Crystal & Space group & System & Theory & Remark & Result & expt. \\
\hline
monoclinic InGa$_{5}$P$_{6}$ (indium gallium phosphide) & #8 & (001)-plane biaxial strain: +3% & GGA-PBE & - & E(ε) − E(0) 14.99 meV/atom; direction-averaged in-plane stress σ$_{ip}$ (positive for tension) 3.548 GPa & - \\
In$_{2}$Sb$_{2}$S$_{3}$Te$_{2}$Se & - & two-dimensional structure & GGA-PBEsol & - & m$_{e}$* 0.55 m_0 & - \\
rock-salt RbCl & #225 & - & HSE06@PBE & - & calculated bandgap energy 6.23 eV & band gap 8.29 eV \\
BiSbS$_{3}$ & - & two-dimensional structure, at the lattice parameters of BiSbSe$_{3}$ & HSE06@PBE & doubtful & ionization potential (IP) 6.66 eV & - \\
monoclinic SnSiGe$_{2}$O$_{8}$ & #10 & sheared by +3.38% between the [001] and [010] axes & PBEsol+D3(BJ) & doubtful: the differences between the cells may be largely numerical noise or rounding & hole effective mass m$_{h}$* harmonically averaged over directions 1.422 m_0 & - \\
half-Heusler TaFeSb & - & - & r2SCAN+rVV10 & - & elastic constant C$_{44}$ 84.00 GPa; isotropic Poisson ratio (VRH) 0.281; aggregate compressional wave velocity V$_{P}$ 5.320 km/s; polycrystalline shear wave velocity 2.938 km/s; Debye temperature derived from elastic moduli 377.8 K & - \\
orthorhombic InGaAs$_{2}$ (indium gallium arsenide) & #59 & - & PET-OMat-S (machine-learned potential) & doubtful: it relaxed to a cell whose proportions differ from the given one's by over 8% & enthalpy of formation -0.03 eV atom⁻¹ & - \\
monoclinic In$_{2}$GeSiO$_{7}$ & #8 & - & HSE06@PBE & - & calculated bandgap energy 4.27 eV & - \\
cubic PtSi (platinum silicide) & #198 & - & PET-MAD-S 1.6 (machine-learned potential) & - & volume 14.9 A^3/atom & PtSi (Pnma): volume 14.95 Å³/atom (diffraction) \\
TiO2 & P42/nmc & at 8 GPa & GGA-PBEsol & without LO-TO splitting & top zone-centre optical mode 715 cm⁻¹ & TiO2 (rutile, P42/mnm) at ambient pressure: highest zone-centre phonon 826 cm⁻¹ (Raman-active B2g mode) \\
BiSbSe$_{3}$ & - & two-dimensional structure, uniaxial strain ε$_{xx}$ = +2%, x ∥ shortest lattice vector & GGA-PBE & - & E$_{vac}$ − E$_{CBM}$ 5.17 eV & - \\
hexagonal CdTe & #186 & - & r²SCAN & - & calculated smallest direct gap 1.203 eV & CdTe (P63mc): band gap 1.47 eV (film, UV-Vis absorption) \\
PbSrSn2O6 & P-6m2 & - & r²SCAN & - & calculated smallest direct gap 3.122 eV & - \\
B1 ZnO & - & sheared by +4.5% between the [110] and [001] axes & GGA-PBE & - & mean NN distance 2.169 Å; minimum first-shell distance around O 2.169 Å; largest O–ligand distance in the first coordination shell 2.170 Å & - \\
AuMnSb & I-4m2 & on the lattice of CuMnSb & GGA-PBE & - & N(E) within ~0.4 eV of E$_{F}$ 0.285 states/eV per atom; maximum atom-resolved spin moment 3.895 Bohr magnetons & unstrained AuMnSb (F-43m): ordered moment 4.2 μB (for Mn) \\
InGaN2 & P3m1 & +1.2% biaxial strain in the (0001) plane & HSE06@PBE & - & calculated bandgap energy 1.25 eV & In0.5Ga0.5N (alloy, wurtzite, P63mc): band gap 1.75 eV (film, 295 K, optical absorption) \\